First-principles data

Li₃BO (R3̄m) was studied in r2SCAN, where its volume equals 9 Å³/atom.
MgZnS2 (Pna21) was studied in HSE06, where its volume equals 21 Å³/atom.
Within r2SCAN, Li₂WN₂ (P6₃/mmc) is found to have a volume of 9 Å³/atom.
Cs2SnH6 (Fm-3m) was studied in r2SCAN, where its volume equals 20 Å³/atom.
Al₂VO₅ (Cmcm) was studied in r2SCAN+U, where its volume equals 10 Å³/atom.
Within PBE0, Sr₂LaTa₃O₁₁ (Pn3̄) is found to have a volume of 14 Å³/atom. Measurements on Sr2LaTa3O11 (Immm) find a volume of 13.71 Å³/atom (diffraction).
Within r2SCAN+rVV10, LiMoRuIn (F4̄3m) is found to have a volume of 15 Å³/atom.
Ga₆N (Immm) was studied in HSE06, where its volume equals 19 Å³/atom.